Task: estimate the PBEsol result for AgOTe [P1] ((001) biaxial strain, ε = -1%) (remark: doubtful).
Answer: ⟨ε∞⟩ 11.51 and zero-frequency electronic refractive index (directional average) 3.393

Q: What does HSE06 give for KGeSb [P3m1]?
A: The formation energy is -0.27 eV/atom.

Task: estimate the PBEsol result for BGa3P4 [P-4m2].
Answer: single-crystal elastic constant C13 67.87 GPa, single-crystal elastic constant C33 174.2 GPa, single-crystal elastic constant C44 76.78 GPa, VRH Poisson's ratio 0.238, Vickers hardness (empirical model) 9.531 GPa and longitudinal wave velocity of the polycrystalline aggregate 6.754 km s⁻¹

Task: estimate the mBJ result for the sodium thallium aluminum fluoride NaTl2AlF6 [Fm-3m] (remark: doubtful).
Answer: hole effective mass mh* harmonically averaged over directions 2.165 m_0

Q: What does PBEsol give for the yttrium ruthenium oxide YRuO3 [Pnma] ((010) biaxial strain, ε = +1.6%)?
A: The electronic density of states near the Fermi level (within about 0.4 eV) is 0.585 states/eV per atom, the spin polarization P close to the Fermi level is -29.33 %, the largest atomic spin magnetic moment is 0.553 μB, the E_strain is 6.706 meV atom⁻¹ and the half-trace of the in-plane stress tensor (compression negative) is 5.858 GPa.
In the lab, unstrained YRuO3 (Pnma) shows an ordered moment of 0.33 μB (for Ru, 1.7 K, neutron powder diffraction).

Task: estimate the PET-OMat-S (machine-learned potential) result for CoPdGe4 [R-3m] (-3% biaxial strain in the (0001) plane).
Answer: minimum optical phonon frequency ω_min at the Γ point (imaginary modes negative) 72.45 cm^-1

Task: estimate the MACE-MPA-0 (machine-learned potential) result for the chromium nickel sulfide CrNi3S4 [P-43m].
Answer: mean atomic volume 17.5 Å³/atom

Q: What does MACE-MPA-0 (machine-learned potential) give for TiRuAgPt intermetallic [Pmmm]?
A: The minimum optical phonon frequency ω_min at the Γ point (imaginary modes negative) is 94.28 cm^-1.

Q: What does PBEsol give for WTa2Al intermetallic [P4_2/mmc]?
A: The electronic density of states near the Fermi level (within about 0.2 eV) is 1.164 states/eV per atom.

Q: What does BEEF-vdW give for F8MgNbO2V [Cm] (uniaxially strained by +1.2% along [100])?
A: The E_strain is 0.177 meV atom⁻¹ and the axial stress under uniaxial loading (tensile positive) is 0.547 GPa.

Task: estimate the WC result for V2CGe [P63/mmc] (+3.38% shear strain between [1-100] and [11-20]).
Answer: electronic density of states near the Fermi level (within about 0.2 eV) 0.636 states/eV per atom

Q: What does r²SCAN give for CaScCu2Pb2 intermetallic [P-3m1] (+1.5% (0001) biaxial strain, out-of-plane dimension fixed)?
A: The avg. NN distance rNN is 2.841 Å, the shortest Ca–X distance (X in the first shell) is 3.332 Å and the distance from calcium to the furthest atom in its first coordination sphere is 3.797 Å.

Task: estimate the PBEsol result for Mn2CoAl intermetallic [F-43m] (+1% strain along [001], no Poisson relaxation) (remark: doubtful).
Answer: minimum optical phonon frequency ω_min at the Γ point (imaginary modes negative) 251.0 cm^-1

Q: What does r²SCAN give for the yttrium manganese ruthenium silicide YMnRuSi2 [I-4m2]?
A: The ρ is 6.135 g/cm³, the avg. NN distance rNN is 2.535 Å, the mean Mn–neighbor distance (4 nearest neighbors) is 2.401 Å and the mean Ru–neighbor distance (4 nearest neighbors) is 2.401 Å.

Q: What does HSE06 give for HgZn4Te5 [I-4m2] (at 2 GPa)?
A: The relative change in volume ΔV/V0 is -3.885 %.

Task: estimate the HSE12s result for Co4GaAlSn2 intermetallic [Pmmm].
Answer: theoretical energy band gap 0.00 eV